Formula  Space group  Method  Average volume per atom [A^3/atom]  measured
Co₂Ni₁₃  P-1  r2SCAN meta-GGA  10.5  -
In5AlO4  P-3m1  r2SCAN meta-GGA  16.5  -
Sn₂Ge  Cc  r2SCAN meta-GGA  30.9  -
NaSrBiSe₃  C2/m  r2SCAN meta-GGA  28.4  -
CuOs₃O₈  Cmmm  r²SCAN+U  10.6  -
Zn₂CoMnO₄  Pc  r²SCAN+U  12.2  -
MnFeGa2  I4/mmm  r2SCAN meta-GGA  13.4  -
ScNbOSe2  R-3m  r²SCAN+rVV10  17.4  -
Mo₂NiPt₃  Cm  r2SCAN meta-GGA  14.4  -
Ca4SiO2  Amm2  r2SCAN meta-GGA  18.9  -
Nb2Si  Pnma  r2SCAN meta-GGA  16.5  -
indium bismuthide  Pnnm  DFT (PBEsol)  35.3  InBi (P4/nmm): volume = 29.88 Å³/atom (diffraction)
InTaO₂  Pm  r2SCAN meta-GGA  17.2  -
Al3B  Cmcm  r2SCAN meta-GGA  13.6  -
La₃Fe₄Sn₁₃  Pm-3n  r2SCAN meta-GGA  23.6  -
ScW₇  Im-3m  r2SCAN meta-GGA  16.2  -